Crystal & Space group & System & Theory & Cell volume per atom [Å³ per atom] & experiment \\
\hline
boron nitride & #187 & (0001)-plane biaxial strain: +3% & LDA & 9.1 & unstrained BN (F-43m): volume 5.91 Å³/atom (diffraction) \\
HfZr3Ti2N6 & Amm2 & +1.5% biaxial strain in the (001) plane & MACE-MPA-0 (machine-learned potential) & 11.7 & - \\
TiS & P63/mmc & - & GGA-PBE & 14.9 & volume 15.18 Å³/atom (diffraction) \\
1T'-molybdenum(IV) telluride & - & (001)-plane biaxial strain: +1.5% & PBE+D3(BJ) & 24.6 & unstrained MoTe2 (P63/mmc): volume 24.96 Å³/atom (diffraction) \\
BaSr2Ru3O9 & P4/mmm & +0.5% biaxial strain in the (100) plane & MACE-MPA-0 (machine-learned potential) & 12.9 & - \\
ordered Si0.25Ge0.75O2 & #71 & (001)-plane biaxial strain: -3% & GGA-PBEsol & 8.6 & - \\
La2TiGaO6 & #123 & - & GGA-PBEsol & 11.8 & - \\
Bi2RuTiO6 & #146 & - & LDA & 11.7 & - \\
molybdenum mononitride & #194 & - & GGA-PBE & 10.2 & MoN (P63mc): volume 10.01 Å³/atom (diffraction) \\
InGaSe2 & R3m & - & r2SCAN+D3(BJ)-ATM & 27.1 & - \\
EuAu2B2 & #70 & - & PBE+U & 17.0 & - \\
gold sesquioxide & #43 & uniaxially strained by +0.8% along [001] & AM05 & 13.2 & unstrained Au2O3 (Fdd2): volume 12.95 Å³/atom (diffraction) \\
YRh3C & #221 & uniaxially strained by +1.5% along [111] & r2SCAN+D3(BJ) & 14.2 & - \\
L12 Ni3Fe & #221 & uniaxially strained by +0.5% along [001] & MACE-MPA-0 (machine-learned potential) & 11.2 & unstrained Ni3Fe (Pm-3m): volume 11.14 Å³/atom (diffraction) \\
FeAl3B6O15 & R3 & - & PBE+U & 10.5 & - \\
Sc2PbSnO6 & #148 & - & GGA-PBEsol & 14.1 & - \\